Simulation summary

| Formula | Space group | System | observed | Theory | Remark | Result |
|---|---|---|---|---|---|---|
| tetragonal ordered Hg0.5Mg0.5C2N2S2 | I-4 | - | - | DD-r2SCANH | - | computed smallest direct gap 5.213 eV |
| TmBi2O4Br | P4/mmm | +1.5% biaxial strain in the (001) plane | - | DFT-r2SCAN | - | computed band gap 0.00 eV |
| CdZn4SeTe4 | R3m | -1.2% biaxial strain in the (10-10) plane | - | r2SCAN+D4 | - | volume 27.9 Å³ per atom |
| hexagonal InPbSb | P63mc | - | - | DFT-HSE06 | doubtful | density of states within about 0.2 eV of the Fermi level 0.311 states/eV per atom |
| orthorhombic copper germanium sulfide | Imm2 | ε_[010] = -2.25%, uniaxial | - | DFT-PBEsol | - | density of states within about 0.2 eV of the Fermi level 0.104 states/eV per atom; energy relative to the unstrained cell 3.169 meV/atom; uniaxial stress, positive in tension -2.477 GPa |
| CaYZn2Ge2 | P-3m1 | - | - | DFT-PBEsol | - | elastic constant C33 72.63 GPa; elastic constant C44 41.32 GPa; Poisson's ratio (Hill average) 0.223; longitudinal speed of sound in a polycrystal 4.835 km/s; transverse speed of sound in a polycrystal 2.886 km/s; elastic Debye temperature 348.0 K |
| tetragonal Ba3In2O6 | I4/mmm | uniaxial ε_[110] = +2%, ε⊥ = 0 | - | DFT-PBEsol | - | static dielectric constant 35.1 |
| Ag2SeI4 | I4/m | on the lattice of Ag2TeI4 | - | DFT-HSE06 | - | computed smallest direct gap 2.300 eV |
| tetragonal ScZr2Al | P4/mmm | - | - | MS2 | - | density of states within about 0.2 eV of the Fermi level 1.011 states/eV per atom |
| orthorhombic Ba2Tl2O5 | Ima2 | (001) plane strained biaxially by +2.4% | unstrained Ba2Tl2O5 (Pnma): volume = 18.17 Å³/atom (diffraction) | r2SCAN+SOC | - | volume 18.6 Å³ per atom |
| CaC2-type barium peroxide | - | ε_[001] = +1.5%, uniaxial | unstrained BaO2 (I4/mmm): volume = 16.52 Å³/atom (diffraction) | r2SCAN+D3(BJ)-ATM | - | volume 16.6 Å³ per atom |
| rhombohedral SrBaAsCl | R3m | - | - | PET-OMat-S (machine-learned potential) | - | elastic constant C44 12.06 GPa; Poisson's ratio (Hill average) 0.270; longitudinal speed of sound in a polycrystal 3.327 km/s; transverse speed of sound in a polycrystal 1.867 km/s; elastic Debye temperature 189.3 K |